Calculations on Bi<sub>3</sub>SbSe<sub>2</sub>Te<sub>4</sub> [R3m, No. 160] (ε_[1-100] = +1.5%, uniaxial) with HSE06+D3(BJ) yield a mean atomic volume of 30 A^3/atom.
With GGA-PBEsol, we obtain for Mg<sub>2</sub>Co<sub>3</sub>As [R-3m, No. 166] a mean atomic volume of 13 A^3/atom.
Calculations on 10H-ZnS ((0001) in-plane biaxial strain of -2.4%) with SevenNet-l3i5 (machine-learned potential) yield a mean atomic volume of 20 A^3/atom. Measurements on unstrained ZnS (10-layer polytype, P63mc) find a volume of 19.76 Å³/atom (diffraction).
With r2SCAN+D3(BJ), we obtain for TiPt2SSe5 [P3m1] a mean atomic volume of 21 A^3/atom.
Calculations on NaTlFe<sub>2</sub>S<sub>4</sub> [C2, No. 5] with GGA-PBEsol yield a mean atomic volume of 21 A^3/atom.
With rev-vdW-DF2, we obtain for La<sub>2</sub>PdCuGe<sub>2</sub> [P-6m2, No. 187] (6 GPa) a mean atomic volume of 22 A^3/atom.
With TPSS, we obtain for GeHfO<sub>3</sub> [P2<sub>1</sub>/m, No. 11] a mean atomic volume of 13 A^3/atom.
Calculations on ordered Ta<sub>0.5</sub>Nb<sub>0.5</sub>Co<sub>2</sub>Al<sub>3</sub> [I4/mmm, No. 139] ((100) in-plane biaxial strain of -0.5%) with r2SCAN meta-GGA yield a mean atomic volume of 13 A^3/atom.
Calculations on LuNi<sub>2</sub>B<sub>2</sub>C [I4/mmm, No. 139] (ε_[001] = +0.5%, uniaxial) with GGA-PBEsol yield a mean atomic volume of 10 A^3/atom.
With r2SCAN meta-GGA, we obtain for rock-salt BaO a mean atomic volume of 21 A^3/atom.
Calculations on TiAs [P4/nmm, No. 129] with HISS yield a mean atomic volume of 17 A^3/atom.
Calculations on TiIr2In [P4/mmm] with vdW-DF2 yield a mean atomic volume of 17 A^3/atom.
Calculations on BaZnIn3 [I4mm] with MS-PBEl yield a mean atomic volume of 28 A^3/atom.
Calculations on La<sub>4</sub>Ag<sub>3</sub>Zn [P4/mmm, No. 123] (2 GPa) with PET-OMAD-S (machine-learned potential) (remark: doubtful: it relaxed to a cell whose proportions differ from the given one's by over 8%) yield a mean atomic volume of 25 A^3/atom.
Calculations on YAgTiS<sub>4</sub> [Imma, No. 74] with GGA-PBEsol yield a mean atomic volume of 21 A^3/atom.
With HSE12, we obtain for CV<sub>2</sub> [P-3m1, No. 164] (ε_[0001] = +1%, uniaxial) a mean atomic volume of 10 A^3/atom. Experiment gives unstrained CV2 (Pbcn) a volume of 10.99 Å³/atom (diffraction).
Calculations on NbFeSb [F-43m] with GGA-PBEsol yield a mean atomic volume of 17 A^3/atom.
Calculations on BaRuAs [P4/nmm] (-1% biaxial strain in the (001) plane) with OFR2 yield a mean atomic volume of 28 A^3/atom.
Calculations on Cd2Hg2SeTe3 [P3m1] with PET-OMat-S (machine-learned potential) yield a mean atomic volume of 35 A^3/atom.
Calculations on In<sub>2</sub>GaN<sub>3</sub> [P-3m1, No. 164] (10 GPa) with GFN1-xTB (tight binding) yield a mean atomic volume of 12 A^3/atom.
With GGA-PBEsol, we obtain for AgCuZnSnTe4 [I-4] a mean atomic volume of 30 A^3/atom.
Calculations on La<sub>4</sub>AsPI<sub>4</sub> [C2/m, No. 12] with r2SCAN+D3(BJ)-ATM yield a mean atomic volume of 36 A^3/atom.
Calculations on Ta<sub>2</sub>VC<sub>3</sub> [P4/nmm, No. 129] with PET-OMat-S (machine-learned potential) yield a mean atomic volume of 11 A^3/atom.
Calculations on Pt4Pd3Al [I4/mmm] with HSE06 hybrid DFT yield a mean atomic volume of 15 A^3/atom.
With GGA-PBEsol, we obtain for ordered AlP<sub>0.2</sub>As<sub>0.4</sub>Sb<sub>0.4</sub> [R3m, No. 160] a mean atomic volume of 25 A^3/atom.
With HSE12s, we obtain for ordered CuGaTe<sub>1.5</sub>S<sub>0.5</sub> [C2, No. 5] a mean atomic volume of 25 A^3/atom.
Calculations on Hf3NbRu2Zn2 [I4mm] with r2SCAN+SOC yield a mean atomic volume of 17 A^3/atom.
With GFN1-xTB (tight binding), we obtain for B<sub>2</sub>NP [Pmn2<sub>1</sub>, No. 31] (3 GPa) a mean atomic volume of 9 A^3/atom.
Calculations on V4MoAl [P4/mmm] (at 6 GPa) with HSE06 hybrid DFT yield a mean atomic volume of 13 A^3/atom.
With mBEEF, we obtain for BaHfN<sub>2</sub> [I-42d, No. 122] a mean atomic volume of 19 A^3/atom.
With HSE06 hybrid DFT, we obtain for La<sub>2</sub>ZnSi [Pmc2<sub>1</sub>, No. 26] a mean atomic volume of 27 A^3/atom.
Calculations on TiTaNb<sub>4</sub>N<sub>6</sub> [P-6m2, No. 187] with GGA-PBEsol yield a mean atomic volume of 10 A^3/atom.